First-principles data

TaWAl6 [#123] / DFT (r2SCAN) / density of states within about 0.2 eV of the Fermi level: 0.399 states/eV per atom
Fe2PtPd [#123] / WC / density of states within about 0.2 eV of the Fermi level: 0.670 states/eV per atom / mean Fermi velocity: 4.526 10⁵ m/s / spin polarisation near the Fermi level: -51.00 % / largest spin moment on one atom: 2.887 μB
PdNi3Sn2Si2 [#6] / DFT (PBEsol) / density of states within about 0.2 eV of the Fermi level: 0.429 states/eV per atom
Au [Im-3m] / DFT (PBEsol) (remark: doubtful) / density of states within about 0.2 eV of the Fermi level: 0.281 states/eV per atom
MoAlN2 [#156] / WC / density of states within about 0.2 eV of the Fermi level: 0.764 states/eV per atom / mean Fermi velocity: 2.285 10⁵ m/s
MoReC2Se2 [#10] / LDA (VWN) / density of states within about 0.2 eV of the Fermi level: 0.382 states/eV per atom
Sr2Ti2Sb2OF2 [I4/mmm], +0.5% biaxial strain in the (001) plane / rev-vdW-DF2+U / density of states within about 0.2 eV of the Fermi level: 0.383 states/eV per atom
LuNi2B2C [I4/mmm] / DFT (PBEsol) / density of states within about 0.2 eV of the Fermi level: 0.488 states/eV per atom / Drude plasma energy (mean over directions): 4.688 eV / Drude plasma energy (in the basal plane): 4.766 eV / Drude plasma energy (along c): 4.528 eV / resistivity times mean free path, ρλ (mean over directions): 9.686 10⁻¹⁶ Ω m² / resistivity times mean free path, ρλ (in the basal plane): 9.542 10⁻¹⁶ Ω m² [observed: plasma energy 4 eV (single crystal), plasma energy 3.3 eV (in the basal plane, at room temperature, by infrared reflectance, on a single crystal)]
TaCuAl2 [I4/mmm] / optB86b-vdW / density of states within about 0.2 eV of the Fermi level: 1.089 states/eV per atom / mean Fermi velocity: 2.742 10⁵ m/s
Fe2Co4InAl [#166] / DFT (PBE) (remark: doubtful) / density of states within about 0.2 eV of the Fermi level: 0.287 states/eV per atom / spin polarisation near the Fermi level: 50.02 %
yttrium nickel borocarbide [#139] / rSCAN / density of states within about 0.2 eV of the Fermi level: 0.444 states/eV per atom
PtHgIn [P3m1], -3.6% biaxial strain in the (0001) plane, other dimensions held / rSCAN / density of states within about 0.2 eV of the Fermi level: 0.361 states/eV per atom